MACE-MPA-0 (machine-learned potential) run on hexagonal In2Pt4LaCa (space group P-6m2), Fe replacing Pt (next to 3 Ca, 3 In, 1 La and 4 Pt), 1 in 16 finished: substitution energy E_sub = 1.8 eV
HSE06 run on orthorhombic Cu4Ag5 (space group Fmm2), (010) face, 11.8 Å film finished: theoretical energy gap = 0.0 eV
r2SCAN+D3(BJ) run on monoclinic Mo2S3Te (space group P2/m), neutral S vacancy (site 1 of 3), 24-atom cell, from the pure elements finished: formation enthalpy = 3.7 eV
r2SCAN run on hexagonal MoTiB4 (space group P6/mmm), C replacing B, 1 in 16 finished: a = 3.022 Å, c-axis length = 6.483 Å, mean dopant-site bond length (CN = 3) = 1.696 Å, per-atom volume change ΔV/V_0 = -0.436 %
r2SCAN run on tetragonal TiZrMg2 (space group P4mm) finished: atomic volume = 21 Å³ per atom
r2SCAN run on rhombohedral ZnCdMg2Te4 (space group R3m), (11-20) face, 4.5 Å film finished: ionization energy = 5.9 eV
HISS run on monoclinic CuNi3 (space group C2/m) finished: theoretical energy gap = 0.0 eV
HSE06+D3(BJ) run on monoclinic HfSTe (space group Pm), nanosheet, 2 layers (remark: doubtful: the smearing may have much effect on the result) finished: theoretical energy gap = 0.0 eV
MACE-MPA-0 (machine-learned potential) run on chalcopyrite GaAgSe2 finished: Hill-averaged shear modulus G_H = 15.76 GPa, Young's modulus (Voigt–Reuss–Hill average) = 42.46 GPa, elastic stiffness constant C11 = 63.93 GPa, elastic stiffness constant C12 = 42.49 GPa, elastic stiffness constant C13 = 38.68 GPa, elastic stiffness constant C33 = 52.46 GPa; vs experiment: C11 = 80.1 GPa (inelastic neutron scattering), C12 = 51.6 GPa (inelastic neutron scattering), C13 = 52.6 GPa (inelastic neutron scattering), C33 = 70.7 GPa (inelastic neutron scattering)
PET-OMat-S (machine-learned potential) run on orthorhombic CdPb2SeTe2 (space group Imm2) (remark: without LO-TO splitting) finished: highest optical phonon frequency at Γ = 113 cm^-1
PBEsol run on trigonal PdCo6Fe (space group P3m1) finished: atomic volume = 11 Å³ per atom
PBEsol run on YZrZn2 (space group P4/mmm) finished: compression modulus = 88 GPa
LDA run on tetragonal V2Sc2GeSi (space group P4mm), Sb replacing Ge, 1 in 4 finished: electronic DOS in a window of about ±0.4 eV centered on the Fermi energy = 0.880 states/eV per atom, total magnetization of the cell = 0.000 Bohr magnetons, largest atomic spin magnetic moment = 0.000 Bohr magnetons
PET-OMat-S+D3(BJ) (machine-learned potential) run on monoclinic W2S3Te (space group P2/m), neutral Te-on-W antisite (next to 5 S and 1 Te), 24-atom cell, from the pure elements finished: formation enthalpy = 5.1 eV
r2SCAN run on trigonal Ga3N2P (space group P31m), (10-10) face, 10.2 Å film finished: surface energy σ = 0.6 J/m^2
r2SCAN+D3(BJ) run on monoclinic Sb6Se2Te7 (space group Cm), neutral Te-on-Se antisite (6-fold site), 45-atom cell, from the pure elements finished: formation enthalpy = 0.3 eV
PBEsol run on wolframite-type InVO4 (space group P2/c), Nb substituting for V, 1 in 4 finished: substitution energy E_sub = -1.4 eV
PET-OMAD-S (machine-learned potential) run on tetragonal YSi2, Nb replacing Si, 1 in 20 finished: substitution energy E_sub = 0.6 eV
PBEsol run on Sr2AgCuBiAs (space group Cm) finished: atomic volume = 26 Å³ per atom
PBEsol+DMFT run on trigonal Os6WNb (space group P-3m1) finished: theoretical energy gap = 0.0 eV
PET-OMAD-S (machine-learned potential) run on monoclinic Nb2Zr2C3 (space group C2/m), (001) face, 10.7 Å film finished: surface energy σ = 2.1 J/m^2
HISS run on tetragonal Pt2Ir2La2P3 (space group I-4m2), (100) face, 8.2 Å film finished: WF = 4.1 eV
HSE06 run on hexagonal Fe3Y2Si (space group P6_3/mmc), (10-10) face, 4.4 Å film (remark: doubtful: it includes the strain energy of another functional's geometry) finished: surface energy σ = 1.0 J/m^2
PBEsol run on tetragonal CoNb2 (space group I4/mcm) finished: atomic volume = 15 Å³ per atom
optB86b-vdW run on CoAl11 (space group P-3m1), neutral B interstitial, 48-atom cell, Co-rich (remark: doubtful: it includes the strain energy of another functional's geometry) finished: formation enthalpy = 1.0 eV
r2SCAN+SOC run on triclinic Sn2Ge5 (space group P1) finished: electronic DOS in a window of about ±0.4 eV centered on the Fermi energy = 0.043 states/eV per atom
r2SCAN+rVV10 run on rhombohedral Au2GeSb (space group R-3m), neutral Sb vacancy, 28-atom cell (remark: doubtful: the cell's symmetry or starting geometry may have kept it from a lower structure) finished: electronic DOS in a window of about ±0.4 eV centered on the Fermi energy = 0.481 states/eV per atom
r2SCAN+rVV10 run on orthorhombic MnCuBaSe3 (space group Cmcm), (110) face, 3.8 Å film finished: ionization energy = 4.6 eV
r2SCAN run on tetragonal RhMo2V3 (space group P4/mmm) finished: formation enthalpy = -0.2 eV atom⁻¹
r2SCAN run on bcc Fe, (110) face, 11.8 Å film finished: surface energy σ = 2.5 J/m^2; vs experiment: Fe (Im-3m): mean surface energy = 1.95 J/m²
r2SCAN+SOC run on orthorhombic ZnAu3Ba4 (space group Pmm2), neutral Au-on-Zn antisite, 32-atom cell, from the pure elements finished: formation enthalpy = -1.2 eV
PBEsol+SOC run on hexagonal CsBr (space group P6_3/mmc), (11-20) face, 12.4 Å film finished: theoretical energy gap = 3.5 eV; vs experiment: bulk CsBr (Pm-3m): band gap = 7.3 eV